{"formula": "Ta2Mo", "sg": "Cmcm", "xc": "HSEsol+SOC", "cell volume per atom [Å^3/atom]": 16.7}
{"formula": "Zn2Al3GaO8", "sg": "R-3m", "xc": "DFT-r2SCAN", "cell volume per atom [Å^3/atom]": 9.6}
{"formula": "Ti2MoNi", "sg": "P4/mmm", "xc": "DFT-HSE06", "cell volume per atom [Å^3/atom]": 14.6}
{"formula": "tetragonal In2BP3", "sg": "I-4m2, No. 119", "case": "-3.6% isotropic strain within the (001) plane", "xc": "rev-vdW-DF2", "cell volume per atom [Å^3/atom]": 19.9}
{"formula": "cubic hafnium(IV) nitride", "case": "+3% [110] uniaxial strain", "xc": "DFT-PBEsol", "cell volume per atom [Å^3/atom]": 10.7, "experiment": "unstrained Hf3N4 (I-43d): volume 10.75 Å³/atom (diffraction)"}
{"formula": "KCaI3", "sg": "R-3", "xc": "DFT-PBEsol", "cell volume per atom [Å^3/atom]": 43.6}
{"formula": "orthorhombic ordered Ta0.25Nb0.75Mo", "sg": "Pmmm, No. 47", "xc": "r²SCAN+SOC", "cell volume per atom [Å^3/atom]": 16.7}
{"formula": "orthorhombic hafnium disulphide", "sg": "Pca2_1, No. 29", "xc": "DFT-HSE06", "cell volume per atom [Å^3/atom]": 19.7}
{"formula": "monoclinic MgBeCd4Se2Te4", "sg": "C2, No. 5", "xc": "DFT-PBEsol", "cell volume per atom [Å^3/atom]": 29.4}
{"formula": "cubic Si4C3Ge", "sg": "P-43m, No. 215", "case": "P = 4 GPa", "xc": "MS2", "cell volume per atom [Å^3/atom]": 12.4}
{"formula": "hexagonal TaHfInC", "sg": "P-6m2, No. 187", "xc": "DFT-PBEsol", "cell volume per atom [Å^3/atom]": 16.1}
{"formula": "tetragonal CaCuSn", "sg": "P4/nmm, No. 129", "xc": "r²SCAN+SOC", "cell volume per atom [Å^3/atom]": 23.2}
{"formula": "KLaS2", "sg": "R-3m", "xc": "DFT-r2SCAN", "cell volume per atom [Å^3/atom]": 29.2, "experiment": "volume 28.79 Å³/atom (300 K, diffraction)"}
{"formula": "monoclinic Ge6STe5", "sg": "C2/m, No. 12", "xc": "DFT-PBEsol", "cell volume per atom [Å^3/atom]": 24.5}
{"formula": "hexagonal NbWRuC", "sg": "P-6m2, No. 187", "xc": "DFT-r2SCAN", "cell volume per atom [Å^3/atom]": 13.3}
{"formula": "triclinic ordered TaAs0.25P1.75", "sg": "P1, No. 1", "xc": "HISS", "cell volume per atom [Å^3/atom]": 15.9}
{"formula": "Pt4Pb", "sg": "I4/m", "xc": "PET-MAD-S 1.6 (machine-learned potential)", "cell volume per atom [Å^3/atom]": 17.0}
{"formula": "hexagonal BaRh2Ga3", "sg": "P6/mmm, No. 191", "xc": "DFT-r2SCAN", "cell volume per atom [Å^3/atom]": 19.4}
{"formula": "cubic LiKHgTe", "sg": "F-43m, No. 216", "xc": "DFT-PBEsol", "cell volume per atom [Å^3/atom]": 28.0}
{"formula": "LaPdGa2Si", "sg": "Imm2", "xc": "PET-OMat-S (machine-learned potential)", "cell volume per atom [Å^3/atom]": 19.3}
{"formula": "InGa5NPAs4", "sg": "Pmm2", "xc": "DFT-PBEsol", "cell volume per atom [Å^3/atom]": 20.8}
{"formula": "MoVC", "sg": "I-42d", "xc": "DFT-PBEsol", "cell volume per atom [Å^3/atom]": 11.7}
{"formula": "orthorhombic CaAuCu", "sg": "Imm2, No. 44", "xc": "HSE03", "cell volume per atom [Å^3/atom]": 20.9}
{"formula": "orthorhombic ZrTiPdPtSi2", "sg": "I2_12_12_1, No. 24", "xc": "DFT (LDA)", "cell volume per atom [Å^3/atom]": 17.1}